Calculated properties

compound & symmetry & case & theory & remark & result & experiment \\
\hline
TiHf$_{4}$S$_{2}$Se$_{8}$ & #156 & neutral Va$_{\mathrm{Se}}$ (site 3 of 8), 45-atom supercell & r²SCAN+D3(BJ) & - & average outward breathing displacement of the defect's nearest neighbours 0.297 Å; greatest distance moved by any host atom 0.319 Å & - \\
RuWO$_{4}$ & #65 & - & PET-OMAD-S (machine-learned potential) & - & cell volume per atom 10.8 A^3/atom & - \\
Hf$_{2}$SiGeO$_{8}$ & #2 & - & PW91 & doubtful: it includes the strain energy of another functional's geometry & E$_{f}$ -2.81 eV per atom & - \\
Ta$_{3}$N$_{5}$ & #63 & (001)-oriented surface, thickness t = 10.2 Å & optB88-vdW & - & calculated direct band gap 1.321 eV & - \\
corundum-type Ti$_{2}$O$_{3}$ & - & - & PBEsol & - & cell volume per atom 10.2 A^3/atom & volume = 10.53 Å³/atom (diffraction) \\
rock-salt ZnO & - & Cu$_{\mathrm{Zn}}$, 1 out of 16 & PBEsol & doubtful & M$_{tot}$ per cell 1 μ_B; highest spin moment of any atom 0.558 μ_B & - \\
SnSiO$_{4}$ & #65 & (010)-oriented surface, thickness t = 9.7 Å & HSE06@PBE & - & IP 8.30 eV & - \\
TaPbSe2 & P-6m2 & (11-20) surface, 5.1 Å film & PBEsol & - & nearest-neighbor distance averaged over all atoms 2.643 Å; film thickness (nucleus to nucleus) 3.823 Å; shortest interatomic distance d$_{min}$ 2.490 Å & - \\